Computed values

Formula	Space group	System	measured	Method	Remark	Result
Mg2CdZn2O5	I-4m2	Au substituting for Mg, 1 in 10	-	HISS	doubtful	computed largest energy gap near the Fermi level 1.425 eV
SiP<sub>2</sub>O<sub>7</sub>	P2<sub>1</sub>/c, #14	Va<sub>O</sub><sup>0</sup> center (site 3 of 4), 40-atom supercell	-	r2SCAN	-	computed largest energy gap near the Fermi level 4.918 eV; computed HOMO-LUMO gap 4.918 eV
CsB<sub>3</sub>H<sub>8</sub>	Cmcm, #63	H<sub>i</sub><sup>0</sup> center, 72-atom supercell	-	r2SCAN	-	computed largest energy gap near the Fermi level 2.864 eV; computed HOMO-LUMO gap 1.268 eV
CaAl2Te4	Cccm	-	-	HSE06	-	computed largest energy gap near the Fermi level 2.124 eV; computed HOMO-LUMO gap 2.124 eV
YGe<sub>2</sub>TaO<sub>8</sub>	I-4m2, #119	-	-	HSE06	-	computed largest energy gap near the Fermi level 5.369 eV; computed HOMO-LUMO gap 5.369 eV
YInI6	-	neutral Y vacancy in a sheet, 32-atom cell	-	HSE12s	-	computed largest energy gap near the Fermi level 1.501 eV; computed HOMO-LUMO gap 1.501 eV; total magnetization of the cell 3 μB; largest local magnetic moment (spin contribution) 0.386 μB
epsilon-InSe	P-6m2	Re substituting for In (site 1 of 2), 6.25% Re	undoped InSe (P-6m2): band gap = 1.31 eV (4 K, near-band-edge photoluminescence peak)	DD-r2SCANH	doubtful: the moment doesn't fit the electron count, so bands are partly filled on this k-mesh	computed largest energy gap near the Fermi level 0.612 eV; computed HOMO-LUMO gap 0.000 eV; total magnetization of the cell 1.5 μB; largest local magnetic moment (spin contribution) 1.276 μB
KNiIrCl<sub>6</sub>	P312, #149	Cl<sub>i</sub><sup>0</sup> center, 27-atom supercell	-	optB88-vdW	doubtful: the result may have an error that comes from the set-up or the analysis	computed largest energy gap near the Fermi level 0.953 eV
LaHI<sub>2</sub>	-	Va<sub>H</sub><sup>0</sup> center in a sheet, 64-atom supercell	-	HSEsol	-	computed largest energy gap near the Fermi level 2.524 eV; computed HOMO-LUMO gap 1.190 eV; total magnetization of the cell 1 μB; largest local magnetic moment (spin contribution) 0.114 μB
post-perovskite MgSiO<sub>3</sub>	-	Ga<sub>Si</sub> center, substituted fraction x = 1/6	undoped MgSiO3 (enstatite, Pbca): band gap = 8.8 eV (300 K, normal-incidence specular reflectance)	PBEsol	-	computed largest energy gap near the Fermi level 4.482 eV; computed HOMO-LUMO gap 0.000 eV
Cd<sub>5</sub>HgS<sub>3</sub>Se<sub>3</sub>	P3m1, #156	Ga<sub>Hg</sub> center, substituted fraction x = 1/4	-	OFR2	-	computed largest energy gap near the Fermi level 0.483 eV; computed HOMO-LUMO gap 0.000 eV
KBaSb	P31m, #157	Sn<sub>Sb</sub> center (next to 3 Ba and 6 K), substituted fraction x = 1/18	-	PBEsol	-	computed largest energy gap near the Fermi level 0.281 eV; computed HOMO-LUMO gap 0.281 eV